Calculations on CsIO$_3$ [R3m] with r2SCAN+D4 yield an E$_f$ of -1.05 eV/atom. When CsIO3 (phase not stated) is measured, the formation enthalpy is -1.09 eV/atom (298 K). Calculations on C15 ZrFe$_2$ with DFT (r2SCAN) yield an a-axis length of 7.099 angstrom. Experimentally, ZrFe2 (Fd-3m) has a = 7.05 Å (C15). With r2SCAN+D4, we obtain for delta-Er2S3 [P21/m] an a-axis length of 10.051 angstrom, a b of 3.962 angstrom, a c lattice constant of 17.427 angstrom and an angle between the a and c axes of 98.64 degrees. With r2SCAN0, we obtain for calcium ferrite-type SrIn$_2$O$_4$ a calculated band gap of 4.77 eV. In the lab, it shows a band gap of 3.67 eV (orthorhombic, powder, diffuse reflectance). With LAK, we obtain for TaFe2 [P63/mmc] a cell volume per atom of 14.4 Å3/atom. With AM05, we obtain for 1T-NiTe$_2$ [P$\bar{3}$m1] an E$_f$ of -0.25 eV/atom. In the lab, it shows a formation enthalpy of -21 kcal/mol (298 K). Calculations on hcp Gd [P63/mmc] with r2SCAN+D3 yield an a-axis length of 3.608 angstrom and a c lattice constant of 5.851 angstrom. Experiment gives Gd (P63/mmc) a = 3.63 Å (hexagonal). Calculations on Sc$_2$Al [P6$_3$/mmc] with optB86b-vdW yield a spin magnetic moment of Sc of 0.00 μ_B. Calculations on LiMgVO$_4$ [Cmcm] with DFT (PBE) yield an electronic dielectric constant of 3.57. Calculations on Bi$_2$Ge$_3$O$_9$ [P6$_3$/m] with DFT-LDA yield a second-order elastic constant C$_{33}$ of 89.4 GPa, a second-order elastic constant C$_{44}$ of 27.3 GPa and a second-order elastic constant C$_{66}$ of 46.0 GPa. Calculations on Ba$_2$YCu$_3$O$_7$ [Pmmm] with DFT-LDA yield an a-axis length of 3.750 angstrom, a b of 3.815 angstrom and a c lattice constant of 11.336 angstrom. In experiments on it, a = 3.812, b = 3.881, c = 11.63 Å (diffraction, on the paper's own axes). With HISS, we obtain for Na$_2$ZnGe$_2$S$_6$ [Cc] (at the r2SCAN geometry) a calculated smallest valence-to-conduction band separation at the same k-point of 4.01 eV. Experiment gives it a band gap of 3.25 eV. With MS2, we obtain for ScF$_3$ [Pm$\bar{3}$m] a second-order elastic constant C$_{33}$ of 252 GPa, a second-order elastic constant C$_{44}$ of 18.4 GPa and a second-order elastic constant C$_{66}$ of 18.4 GPa. With BEEF-vdW, we obtain for AsSeI [P2$_1$/c] (remark: it relaxed far from the starting structure) an E$_f$ of -0.17 eV/atom. Calculations on orthorhombic perovskite LaInO$_3$ (at the r2SCAN geometry) with CAM-B3LYP yield a calculated band gap of 7.33 eV. With DFT (r2SCAN), we obtain for Sr$_2$YNbO$_6$ [P2$_1$/c] an electronic dielectric constant of 4.22. With r2SCAN0, we obtain for tetragonal rutile SnO$_2$ a static dielectric constant of 10.3. When it is measured, the static permittivity is 12.5. With AM05, we obtain for C15 HfZn2 [Fd-3m] a spin magnetic moment of Hf of 0.25 μ_B. With CAM-B3LYP, we obtain for Nd4InSbS9 [P43212] (on the r2SCAN structure) (remark: 4f levels left out) a calculated band gap of 5.90 eV. As measured, Nd4InSbS9 (tetragonal) has a band gap of 2.12 eV. Calculations on BaSn2S5 [Pccn] with HSEsol yield an a-axis length of 6.634 angstrom, a b of 10.581 angstrom and a c lattice constant of 11.348 angstrom. Measurements on BaSn2S5 (Pccn) find a = 6.674, b = 10.607, c = 11.394 Å (293 K, diffraction, on the paper's own axes). With r2SCAN+rVV10 with independent particles and HSE06's gap, we obtain for 2H-GaS (r2SCAN+rVV10 optimized structure) an electronic dielectric constant of 6.17. Experimentally, it has an electronic permittivity of 6.54 (beta, hexagonal layered, single crystal, in the basal plane, 300 K, refractive index dispersion from transmission and reflection). With optB86b-vdW, we obtain for EuO [Fm-3m] an a-axis length of 5.011 angstrom. As measured, it has a = 5.141 Å. Calculations on tausonite (SrTiO$_3$) with PET-OMATPES (a learned potential that was trained on r2SCAN), at its own relaxed structure and not DFT's yield a cell volume per atom of 12.0 Å3/atom. Experiment gives it a volume of 11.91 Å³/atom (diffraction). With AM05, we obtain for monazite EuPO$_4$ a total magnetic moment per atom of 1.00 μB/atom. With DFT (PBEsol), we obtain for RbTbSe$_2$ [R$\bar{3}$m] an E$_f$ of -1.74 eV/atom. Calculations on B11 TiAg [P4/nmm] with PBE+D3 yield an a-axis length of 2.870 angstrom and a c lattice constant of 8.060 angstrom. Experiment gives it a = 4.11 Å (tP4). Calculations on cubic RbCaF$_3$ with PBE0 yield an a-axis length of 4.476 angstrom. When RbCaF3 (Pm-3m) is measured, a = 4.452 Å (cubic perovskite, X-ray powder diffraction). With rVV10, we obtain for fcc Ir [Fm$\bar{3}$m] a second-order elastic constant C$_{33}$ of 538 GPa, a second-order elastic constant C$_{44}$ of 237 GPa and a second-order elastic constant C$_{66}$ of 237 GPa. Experimentally, it has a C44 of 270 GPa (0 K). Calculations on cubic BaTiO3 [Pm-3m] with BLYP yield a second-order elastic constant C$_{33}$ of 257 GPa, a second-order elastic constant C$_{44}$ of 115 GPa and a second-order elastic constant C$_{66}$ of 115 GPa. Experiment gives it a C44 of 108 GPa (cubic, single crystal, paraelectric phase). With hybrid DFT (HSE06), we obtain for HoAu$_3$ [Pmmn] a cell volume per atom of 19.6 Å3/atom. When it is measured, the volume is 19.13 Å³/atom (diffraction). With rVV10, we obtain for trippkeite CuAs$_2$O$_4$ (remark: without LO-TO splitting) a maximum zone-center phonon frequency (no LO-TO splitting) of 704 cm^-1. Experimentally, CuAs2O4 (P42/mbc) has a highest zone-centre phonon of 810 cm⁻¹ (micro-Raman). Calculations on In [I4/mmm] with PBEsol, Reuss's bound at 300 K, on the crystal relaxed again in that yield an incompressibility of 39 GPa. Experimentally, it has a bulk modulus of 41.1 GPa (tetragonal, 298 K).